Simulation summary

crystal  space group  case  theory  remark  result  measured
Ca₂Zn₃Ga₄Al  P4̄m2, No. 115  V_Ca (q = 0) center, 40-atom cell  HSE06  -  density of states within about 0.4 eV of the Fermi level 0.243 states/eV per atom  -
ordered Zr₀.₅Ti₀.₅PdCuAl  P4̄m2, No. 115  -  r²SCAN  -  volume 15.0 Å³ per atom  -
AmO₂ (americium(IV) oxide)  Fm3̄m, No. 225  N_O center, 1 in 16  HSE06  doubtful  density of states within about 0.4 eV of the Fermi level 0.312 states/eV per atom; spin polarisation near the Fermi level 100 %  -
CaIrSn  -  film with its surfaces parallel to the (100) planes, about 11 Å thick (on the ordered crystal's own axes)  rVV10  -  theoretical band gap 0.00 eV  -
Ba2Se3  P-1  (010) surface, 19.6 Å film  optB88-vdW  -  electron affinity 2.28 eV  -
Sr₂CaI₆  C2/m, No. 12  -  rVV10  doubtful  mean electron mass 0.59 electron masses  -
Nb₆WRh  I4/mmm, No. 139  (100) facet, 11.4 Å film  PET-OMAD-S (machine-learned potential)  -  surface energy 2.31 J/m²  -
ordered RhPSe₀.₇₅S₀.₂₅  R3, No. 146  -  BEEF-vdW  -  onset of strong absorption (10 per μm) 1.575 eV; reflectance at 589 nm 54.04 %; refractive index at 589 nm 5.402; extinction coefficient at 589 nm 2.454; refractive index at 193 nm 1.190; extinction coefficient at 193 nm 1.878  -
Ag₈SbP₂  C2/m, No. 12  -  HSE06  -  density of states within about 0.4 eV of the Fermi level 0.182 states/eV per atom  -
Si₁₂Ge₁₁S  P3m1, No. 156  -  GFN1-xTB (tight binding)  -  theoretical widest gap near the Fermi level 0.501 eV; theoretical gap between filled and empty levels 0.501 eV  -
BaAu₁₂  C2/m, No. 12  V_Au (q = 0) center (site 4 of 6), 26-atom cell  r²SCAN  -  density of states within about 0.4 eV of the Fermi level 0.231 states/eV per atom  -
CaO (burnt lime)  -  Te_Ca center, 1 in 16  rVV10  doubtful: the run may have ended in a false, metastable or unconverged electronic or spin state  net spin moment of the cell 1.999 μB; largest spin moment on one atom 0.635 μB  -
YbNiSb  F-43m  -  r²SCAN  4f moments left out  density of states within about 0.4 eV of the Fermi level 0.917 states/eV per atom; largest spin moment on one atom 0.000 μB  -
double perovskite strontium yttrium tantalate  -  Hf_Ta center, 1 in 4  PBEsol  -  net spin moment of the cell 1 μB; largest spin moment on one atom 0.120 μB  -
β-gallium mononitride  -  Au_Ga center, 1 in 16  r²SCAN  -  lattice constant a 4.529 Å; mean distance from the doped site to its 4 nearest neighbours 2.179 Å; change in volume per atom 2.079 %  -
BaMg2Au  -  (001) film, about 13 Å thick (on the ordered crystal's own axes)  HSE06  -  work function 3.14 eV  -
lacunar spinel V₄AlS₈  F4̄3m, No. 216  Br_S center (4-fold site), 1 in 16  r²SCAN  doubtful  substitution energy -1.37 eV  -
YCu₄Al₂  I4/mmm, No. 139  (101) facet, 11.9 Å film  vdW-DF3-opt2  doubtful: it includes the strain energy of another functional's geometry  surface energy 1.62 J/m²  -
rock-salt InSe  Fm-3m  Li substituting for In, 1 in 16  r²SCAN  -  density of states within about 0.4 eV of the Fermi level 0.382 states/eV per atom  -
Ni₂PtF₈  -  film with its surfaces parallel to the (001) planes, about 8 Å thick (on the ordered crystal's own axes), with Cl for the outermost F  HISS  -  largest spin moment on one atom 1.792 μB  -
HfPd₃Al₂  P3̄m1, No. 164  -  r²SCAN  -  volume 15.6 Å³ per atom  -
BaIrPtS₄O₂  C2, No. 5  -  SevenNet-0 (machine-learned potential)  -  volume 20.6 Å³ per atom  -
ordered Cd₀.₂₅Zn₀.₇₅Se  Pmm2, No. 25  Li_Zn center (site 2 of 2), 1 in 12  HSE06  doubtful: it includes the strain energy of another functional's geometry  substitution energy 0.76 eV  -
LaGe  Cmcm  (100) surface, 6.8 Å film  r²SCAN  -  theoretical band gap 0.00 eV  bulk LaGe (Pnma): band gap 0 eV (a metal, no gap)
MoIrSi  Pnma, No. 62  -  r²SCAN  -  lattice constant a 6.201 Å; lattice constant b 3.856 Å; lattice constant c 7.082 Å  -
CaAg2SiSe4  I222  -  HISS  -  theoretical smallest direct gap 1.764 eV  -
SrTlO₂Br  P2₁/m, No. 11  -  HSE06  -  theoretical band gap 3.24 eV  -
YScN₂  C2, No. 5  V_N (q = 0) center (site 1 of 3), 36-atom cell, from the pure elements  r²SCAN  -  defect formation energy 3.80 eV  -
Ta₂NbWRu₂  Cmmm, No. 65  V_Ta (q = 0) center, 24-atom cell, from the pure elements  MACE-MPA-0 (machine-learned potential)  -  defect formation energy 3.06 eV  -
Mg₂Sc₂Ag₃Zn  P4̄m2, No. 115  -  PBEsol  -  density of states within about 0.4 eV of the Fermi level 0.577 states/eV per atom; shear modulus (Hill average) 33.31 GPa; Young's modulus (Hill average) 87.91 GPa; elastic constant C11 140.4 GPa; elastic constant C12 32.32 GPa; elastic constant C13 70.41 GPa  -
Au5Ag  P-62m  (10-10) surface, 8.6 Å film  r2SCAN+SOC  -  density of states within about 0.2 eV of the Fermi level 0.269 states/eV per atom  -
SnBiSbTe4  P2/m  -  SG4  doubtful: it includes the strain energy of another functional's geometry  energy of formation -0.20 eV per atom  -